HISS gives Mo6MnFeAl4C4 (Cm) a DOS within ~0.4 eV of E_F of 0.316 states/eV per atom, a spin polarisation near the Fermi level of 0.43 % and a largest single-site spin moment (m_max) of 3.097 μB.
r2SCAN+SOC predicts that S4Se4VW3 (Imm2) has a DOS within ~0.4 eV of E_F of 0.277 states/eV per atom.
PBEsol predicts that Mn2Pd3Al (P4mm) (no spin) has a DOS within ~0.4 eV of E_F of 1.407 states/eV per atom.
LAK predicts that Ca4Co3Ir3Pb2 (R-3m) (+3% biaxial strain in the (0001) plane) has a DOS within ~0.4 eV of E_F of 0.626 states/eV per atom, a spin polarisation near the Fermi level of -22.94 % and a largest single-site spin moment (m_max) of 2.003 μB.
MS-B86bl gives Co5Fe7Pt2 (P4/mmm) a DOS within ~0.4 eV of E_F of 0.610 states/eV per atom, a spin polarisation near the Fermi level of -52.31 % and a largest single-site spin moment (m_max) of 2.995 μB.
PBEsol gives Y5Se7 (C2/m) (on the lattice of Y5S7) a DOS within ~0.4 eV of E_F of 0.207 states/eV per atom.
r2SCAN predicts that ordered NbMo2.5W2.5 (P2/c) (+1% biaxial strain in the (001) plane, other dimensions held) has a DOS within ~0.4 eV of E_F of 0.465 states/eV per atom, a strain-induced change in total energy of 6.353 meV/atom and an average in-plane stress (tensile positive) of 6.253 GPa.
HSE06 gives C4Nb2SiTa (P3m1) (P3m1 order with 20% unlike pairs) a DOS within ~0.4 eV of E_F of 0.341 states/eV per atom.
LDA predicts that Ge6HfPd6 (P6/mmm) has a DOS within ~0.4 eV of E_F of 0.510 states/eV per atom.
HSE06 gives AlCo2Rh2Ti2Zn (Pmmm) a DOS within ~0.4 eV of E_F of 0.426 states/eV per atom.
r2SCAN gives AlIrO4 (Pmmn) a DOS within ~0.4 eV of E_F of 0.321 states/eV per atom and a relative energy E_rel (reference: I41md ordering) of 3.767 meV/atom.
SG4 gives Zr2MnCu (Immm) (+3% biaxial strain in the (001) plane) a DOS within ~0.4 eV of E_F of 0.952 states/eV per atom, a strain-induced change in total energy of 17.37 meV/atom and an average in-plane stress (tensile positive) of 5.969 GPa.
rev-vdW-DF2 gives NbS4Se4W3 (P-6m2) a DOS within ~0.4 eV of E_F of 0.243 states/eV per atom.
TM gives Pd10Au2In3Bi (Pmmm) a DOS within ~0.4 eV of E_F of 0.347 states/eV per atom.
r2SCAN gives MnFe8Ni3 (Pmmm) a DOS within ~0.4 eV of E_F of 0.648 states/eV per atom, a spin polarisation near the Fermi level of -55.64 % and a largest single-site spin moment (m_max) of 3.531 μB.
LDA gives UCo3 (R-3m) (+1.5% biaxial strain in the (0001) plane) a DOS within ~0.4 eV of E_F of 1.587 states/eV per atom, a strain-induced change in total energy of 7.825 meV/atom and an average in-plane stress (tensile positive) of 6.645 GPa.
PBEsol predicts that AuPd5Sn3 (P6_3/mcm) has a DOS within ~0.4 eV of E_F of 0.339 states/eV per atom, a G_VRH of 42.43 GPa, an E_Hill of 116.9 GPa, a C11 of 235.1 GPa, a C12 of 133.3 GPa and a C13 of 113.8 GPa.
r2SCAN predicts that PuFe2 (P63/mmc) (remark: doubtful: the cells may be in different spin or electronic states, so their differences needn't come from the stated change) has a DOS within ~0.4 eV of E_F of 2.154 states/eV per atom.
AM05 predicts that Pd3Ga7 (Im-3m) (remark: doubtful) has a DOS within ~0.4 eV of E_F of 0.274 states/eV per atom.
BLYP predicts that Ba8InN4 (R-3m) (on the lattice of Sr8InN4) (remark: doubtful: the average over energy may be far from the value at the Fermi level itself, and can even change the other way) has a DOS within ~0.4 eV of E_F of 0.534 states/eV per atom.
MN12-SX gives γ-Cu9In4 (at 10 GPa) a DOS within ~0.4 eV of E_F of 0.135 states/eV per atom.
SCAN predicts that GeNi3Ru3Si5 (P4mm) has a DOS within ~0.4 eV of E_F of 0.406 states/eV per atom.
HSEsol gives BaCdLaSrTe4 (Imma) (Imma order with 50% unlike pairs) (remark: doubtful: the average over energy may be far from the value at the Fermi level itself, and can even change the other way) a DOS within ~0.4 eV of E_F of 0.408 states/eV per atom.
MS-PBEl predicts that Al9Cu4Rh2 (P-3m1) has a DOS within ~0.4 eV of E_F of 0.207 states/eV per atom.
SCAN+rVV10 gives MgScCuZn (F-43m) a DOS within ~0.4 eV of E_F of 0.500 states/eV per atom.
PBEsol gives Co6Ga4MnMo (I4/mmm) a DOS within ~0.4 eV of E_F of 0.718 states/eV per atom, a spin polarisation near the Fermi level of 16.84 % and a largest single-site spin moment (m_max) of 2.968 μB.
AM05 gives BrCoLaNb2O7 (P4/mmm) (-0.75% biaxial strain in the (001) plane) a DOS within ~0.4 eV of E_F of 0.388 states/eV per atom, a spin polarisation near the Fermi level of -75.49 % and a largest single-site spin moment (m_max) of 2.504 μB.
OFR2 predicts that Fe2Pd5Pt2 (C2/m) (spins ferromagnetic) has a DOS within ~0.4 eV of E_F of 0.895 states/eV per atom, a spin polarisation near the Fermi level of -17.56 % and a largest single-site spin moment (m_max) of 3.232 μB.
r2SCAN predicts that CoRh3Bi4P4 (P1) (-3% biaxial strain in the (100) plane, other dimensions held) (remark: doubtful: the average over energy may be far from the value at the Fermi level itself, and can even change the other way) has a DOS within ~0.4 eV of E_F of 0.174 states/eV per atom.
HSE06 predicts that Ga5Mn2 (P4/mbm) (+1.2% biaxial strain in the (110) plane) has a DOS within ~0.4 eV of E_F of 0.344 states/eV per atom, a spin polarisation near the Fermi level of -14.39 % and a largest single-site spin moment (m_max) of 3.622 μB. Experimentally, unstrained Ga5Mn2 (P4/mbm) has an ordered moment of 1.777 μB (for Mn, neutron diffraction).
GAM predicts that Bi3O9RuSc2 (P-3m1) has a DOS within ~0.4 eV of E_F of 0.303 states/eV per atom, a spin polarisation near the Fermi level of -64.97 % and a largest single-site spin moment (m_max) of 1.076 μB.
SOGGA gives As2Ni8P (C2/m) a DOS within ~0.4 eV of E_F of 0.581 states/eV per atom.